SmPtAs (samarium platinum arsenide) [#194] was studied in r2SCAN, where its resistivity at 300 K (a) equals 52 μΩ cm and its resistivity at 300 K (c) equals 55 μΩ cm.
Within r2SCAN, Zr3O (zirconium oxide) [#155] is found to have a resistivity at 300 K (a) of 150 μΩ cm and a resistivity at 300 K (c) of 64 μΩ cm.
SmAu2Si2 (samarium gold silicide) [#139] was studied in r2SCAN, where its resistivity at 300 K (a) equals 17 μΩ cm and its resistivity at 300 K (c) equals 15 μΩ cm.
Within r2SCAN, AlMo2TiC2 MAX phase is found to have a resistivity at 300 K (a) of 44 μΩ cm and a resistivity at 300 K (c) of 100 μΩ cm.
Within r2SCAN, Ni2DyB2C [#139] is found to have a resistivity at 300 K (a) of 29 μΩ cm and a resistivity at 300 K (c) of 42 μΩ cm. Experiment gives it a resistivity of 41.6 μΩ cm (single crystal, in the basal plane, 295 K, in-plane resistivity).
Within r2SCAN, intermetallic SmPdTl [#189] is found to have a resistivity at 300 K (a) of 77 μΩ cm and a resistivity at 300 K (c) of 32 μΩ cm.
Fe2Ir [Cmcm] was studied in PBEsol, where its resistivity at 300 K (a) equals 18 μΩ cm, its resistivity at 300 K (b) equals 17 μΩ cm and its resistivity at 300 K (c) equals 23 μΩ cm.
Within PBEsol, ZrMnP (zirconium manganese phosphide) [#62] is found to have a resistivity at 300 K (a) of 89 μΩ cm, a resistivity at 300 K (b) of 82 μΩ cm and a resistivity at 300 K (c) of 88 μΩ cm.
MgNb3S6 (magnesium niobium sulfide) [#182] was studied in r2SCAN, where its resistivity at 300 K (a) equals 63 μΩ cm and its resistivity at 300 K (c) equals 170 μΩ cm.
Within PBEsol+SOC, L10 ZnPt [#123] is found to have a resistivity at 300 K (a) of 4.1 μΩ cm and a resistivity at 300 K (c) of 2.8 μΩ cm.
intermetallic LaMg4Ga3 [#123] was studied in r2SCAN, where its resistivity at 300 K (a) equals 13 μΩ cm and its resistivity at 300 K (c) equals 25 μΩ cm.
La3Ta2N6 (lanthanum tantalum nitride) [#139] was studied in r2SCAN, where its resistivity at 300 K (a) equals 34 μΩ cm and its resistivity at 300 K (c) equals 3800 μΩ cm.